First-principles data

We ran DFT (LDA) on a two-dimensional crystal of hafnium(IV) selenide (HfSe2) (R-3m) (2-layer-thick film) and found that its ionisation energy is 5.55 eV.
We ran HSE06+D3 on a two-dimensional crystal of zirconium disulphide (ZrS2) (R-3m) (2-layer-thick film) and found that its ionisation energy is 7.07 eV. As measured, ZrS2 (P-3m1) has an ionisation energy of 6.9 eV (single crystal, (001) face, photoemission threshold).
We ran DFT-PBEsol on the (010) surface of Ge3Si (Pmm2) (H-passivated thin film, t = 6.5 Å) and found that its ionisation energy is 4.47 eV.
We ran DFT-PBEsol on the (001) surface of Ca2BN2F (Pnma) (9.9 Å film) and found that its ionisation energy is 4.52 eV.
When the (110) surface of Ga2Al3N5 (I4/mmm) (8.2 Å slab) is calculated with BLYP, the ionisation energy is 4.29 eV.
We ran DFT-HSE06 on the (010) surface of TlCNS (Pbcm) (16.7 Å slab) and found that its ionisation energy is 6.13 eV.
When the (010) surface of MgHg2S3 (Imm2) (12.3 Å slab) is calculated with DFT-HSE06, the ionisation energy is 6.63 eV.
We ran DFT (LDA) on the (11-20) surface of Li2SrSe2 (P-3m1) (6.4 Å slab) and found that its ionisation energy is 4.89 eV.